Simulation summary

Crystal; Space group; System; observed; Theory; Remark; Result
Be2Br3Cl; Cm; -; -; HSE06@PBE; -; calculated energy gap 6.71 eV
titanium(IV) selenide (TiSe2); -; 2D sheet; -; PBE+D3(BJ); -; electron work function 5.30 eV
AsNbPTa; Imm2; periodic 1/1 multilayer; -; rSCAN; -; V/N 16.6 Å³ per atom
wurtzite cadmium monosulfide; -; -; band gap 2.5 eV; PBEsol; -; calculated energy gap 1.08 eV
CoFe2Ni; P-6m2; -; -; PET-OMat-S (machine-learned potential); -; ΔEf 0.04 eV/atom
Ni2In-type GeMnNi; -; -; -; optB86b-vdW; -; "DOS within ~0.4 eV of EF 0.704 states/eV per atom; spin polarization around the Fermi energy -19.11 %; largest single-site spin moment (m_max) 2.695 μB"
TaNb2C3; Cm; -; -; PBE; -; ΔEf -0.21 eV/atom
TiTaRu2; P4/mmm; -; -; PBEsol; -; "unit cell dimension a 3.064 Å; length of lattice vector c 6.300 Å; density 12.10 g/cm3; average distance from each atom to its closest neighbor 2.660 Å; average distance from Ta to its 14 nearest neighbors 2.878 Å"
Si2TaZr; Pmn21; -; -; PET-MAD-S 1.6 (machine-learned potential); -; V/N 16.2 Å³ per atom
As2CoMnP2; P2; periodic 2/2 multilayer; -; PBEsol; -; ΔEf -0.45 eV/atom
Hf2O8TiZr; P-4m2; periodic 2/2 multilayer; -; PBEsol; doubtful; hole conductivity effective mass (directional harmonic mean) 1.885 m_0
CeCu2LaSn2; P-3m1; periodic 1/1 multilayer; -; PBEsol; -; V/N 23.1 Å³ per atom
IrNi; P4/mmm; periodic 1/1 multilayer; -; PBE; -; "DOS within ~0.4 eV of EF 1.421 states/eV per atom; Drude plasma energy ħω_p averaged over directions 7.147 eV; ab-plane unscreened plasma frequency 7.387 eV; c-axis Drude plasma frequency 6.641 eV; (ρλ)_avg over directions 4.790 10⁻¹⁶ Ω m²; in-plane ρ0 × λ (⊥ c) 4.622 10⁻¹⁶ Ω m²"
GaSe; -; sheet, two layers, parallel, Se over Se; -; LDA; -; ionization energy 5.80 eV
GeSi3Sn2; I-4m2; -; -; PET-OMAD-S (machine-learned potential); -; V/N 24.9 Å³ per atom
cubic perovskite lanthanum titanium trioxide; -; -; a = 3.92 Å (diffraction); PBE; -; "density 6.301 g/cm3; average distance from each atom to its closest neighbor 2.141 Å; unit cell dimension a 3.955 Å; average distance from Ti to its 6 nearest neighbors 1.978 Å"
GaInS2; -; 2D sheet, two monolayers stacked with a 180° twist, sulfur over hollow sites; -; PBE+D3(BJ); -; "unit cell dimension a 3.724 Å; average distance from each atom to its closest neighbor 2.443 Å; thickness between the outermost atoms 12.82 Å; center-to-center interlayer distance 7.880 Å"
BrClPt; -; 2D sheet, double layer, interlayer rotation 180°, Br–Br eclipsed across the interface; -; PBE+D3(BJ); -; "average distance from each atom to its closest neighbor 2.562 Å; center-to-center interlayer distance 5.290 Å"
HfSTe; -; 2D sheet, 180°-twisted bilayer, Te-on-S stacking; -; LDA; doubtful; electron work function 5.20 eV
CoTe2; P-3m1; -; CoTe2 (Pnnm): volume 21.60 Å³/atom (diffraction); MACE-MPA-0 (machine-learned potential); -; V/N 23.4 Å³ per atom
boron antimonide (BSb); -; 2D sheet, two monolayers stacked with a 180° twist, antimony over hollow sites; -; SCAN; -; calculated energy gap 0.00 eV
TiMoS4; P-6m2; -; -; GFN1-xTB (tight binding); doubtful: it relaxed to a cell whose proportions differ from the given one's by over 8%; bulk modulus B0 55 GPa
CRu3Zr; Pm-3m; -; -; SevenNet-0 (machine-learned potential); -; V/N 13.8 Å³ per atom
MoSe2Te2W; P3m1; -; -; GW (G0W0@PBE); -; calculated energy gap 1.06 eV
Co2FeMnNi2Pt2; P4mm; periodic 1/1 multilayer; -; PET-OMat-S (machine-learned potential); -; ΔEf -0.13 eV/atom
C2TaTiVW; Pm; periodic 1/1 multilayer; -; r2SCAN; -; DOS within ~0.4 eV of EF 0.384 states/eV per atom
Li2S2V; Fmm2; -; -; PBEsol; -; magnetic moment 0.37 Bohr magnetons per atom
FeB-type titanium monosilicide; -; -; band gap 0 eV (metallic, no gap); rev-vdW-DF2; -; calculated energy gap 0.00 eV
Sb2SeTe2; -; 2D sheet, two monolayers in the same orientation, selenium above antimony; -; LDA; -; calculated smallest direct gap 0.436 eV
vanadium(IV) telluride (VTe2); -; 2D sheet, 2L, θ = 0°, Te-over-hollow registry; -; WC; doubtful; "DOS within ~0.2 eV of EF 0.296 states/eV per atom; spin polarization around the Fermi energy -25.80 %"
NiPdGeSi; Pm; 1 + 1 superlattice; -; WC; -; ΔEf -0.44 eV/atom
Se4TiW; P-6m2; -; -; r2SCAN+D3(BJ); -; "density 7.139 g/cm3; average distance from each atom to its closest neighbor 2.543 Å; unit cell dimension a 3.381 Å; length of lattice vector c 12.86 Å; average distance from W to its 6 nearest neighbors 2.547 Å"